DFT results

1. Ba2Pd6GaAs in No. 166: r²SCAN+rVV10 (remark: doubtful: the average over energy may be far from the value at the Fermi level itself, and can even change the other way) electronic density of states near the Fermi level (within about 0.2 eV) 0.294 states/eV per atom
2. ScTa2Al4 in No. 139: PET-MAD-S 1.6 (machine-learned potential) (remark: without LO-TO splitting) top zone-centre optical mode 409 1/cm
3. ordered Si0.5Sn0.5 in No. 82, +0.8% equibiaxial strain in (001): r2SCAN meta-GGA (remark: doubtful) electron effective mass m* 0.14 m₀
4. Sb4Se3 in No. 166, +1.5% equibiaxial strain in (0001): HSE06+D3(BJ) mean atomic volume 26.6 Å^3/atom
5. LaIrSi2 in Cmcm: optB86b-vdW (remark: doubtful: it includes the strain energy of another functional's geometry) ΔE_f -0.95 eV per atom
6. Cd6ZnS2Se5 in No. 160, -2.4% equibiaxial strain in (0001): r2SCAN meta-GGA electron effective mass m* 0.11 m₀
7. AgSnGe2Te4 in P2/m, +0.75% uniaxial strain along [010]: DFT-LDA electronic density of states near the Fermi level (within about 0.2 eV) 0.457 states/eV per atom
8. Ir2PtAl3 in No. 65: HSE06 hybrid DFT (remark: doubtful: the average over energy may be far from the value at the Fermi level itself, and can even change the other way) electronic density of states near the Fermi level (within about 0.2 eV) 0.177 states/eV per atom
9. Cs3NaTe4 in Immm: HSE06 hybrid DFT calculated lowest direct band-gap energy E_dir 1.573 eV
10. MgZrTe2 in No. 194, under 1 GPa pressure: DFT-LDA calculated VBM–CBM gap 0.23 eV
11. Hf3Si4C2Ge5 in No. 160: PET-OMAD-S (machine-learned potential) ΔE_f 0.17 eV per atom
12. Ca2ZnO3 in P-3m1: rigid-ion Morse (force field) C44 82.34 GPa, VRH Poisson's ratio 0.318, aggregate compressional wave velocity V_P 6.777 km s⁻¹, aggregate shear-wave velocity V_S 3.502 km s⁻¹, θ_D from elastic constants 509.1 K
13. PbTa7O9 in P4/mmm: MACE-MPA-0 (machine-learned potential) mean atomic volume 13.2 Å^3/atom
14. HfSnS3Se in No. 8, uniaxial strain ∥ [010]: -0.8%: r²SCAN+D3(BJ) E(ε) − E(0) 0.668 meV per atom, applied uniaxial stress (σ > 0 for tension) -0.994 GPa
15. MgTi4Ag2Zn in R-3m: vdW-DF2 ΔE_f 0.11 eV per atom
16. CoPtPd2Si5 in No. 156, uniaxial strain ∥ [0001]: +3%: rMS-RPBEl electronic density of states near the Fermi level (within about 0.2 eV) 0.341 states/eV per atom
17. CaSmPd2As2 in No. 164: DFT (PBEsol) electronic density of states near the Fermi level (within about 0.2 eV) 1.482 states/eV per atom, degree of spin polarisation around E_F 74.46 %, highest spin magnetic moment among all atomic sites 5.306 μB
18. HfFeNi6 in No. 123, uniaxial strain ∥ [001]: +2%: AM05 net magnetization 0.57 μB per atom
19. Hg2CdSTe2 in No. 119, keeping the Hg2ZnSTe2 lattice: DFT-LDA calculated VBM–CBM gap 0.00 eV
20. NiPtSi4 in No. 18: optB88-vdW electronic density of states near the Fermi level (within about 0.4 eV) 0.365 states/eV per atom
21. TaNb2W4Ti in R-3m: r2SCAN meta-GGA bulk modulus B 233 GPa
22. β-cristobalite silica in No. 227, uniaxial strain ∥ [111]: +3%: Tersoff (force field) mean atomic volume 18.4 Å^3/atom [observed: unstrained SiO2 (Fd-3m): volume 15.04 Å³/atom (diffraction)]
23. Co2Pt2NiAl5 in No. 38, uniaxial strain ∥ [010]: +2.4%: DFT (PBEsol) electronic density of states near the Fermi level (within about 0.2 eV) 0.480 states/eV per atom, degree of spin polarisation around E_F 6.39 %, E(ε) − E(0) 1.713 meV per atom, applied uniaxial stress (σ > 0 for tension) 2.225 GPa
24. TiPd5Si in No. 123: PET-OMat-S (machine-learned potential) (remark: without LO-TO splitting) top zone-centre optical mode 346 1/cm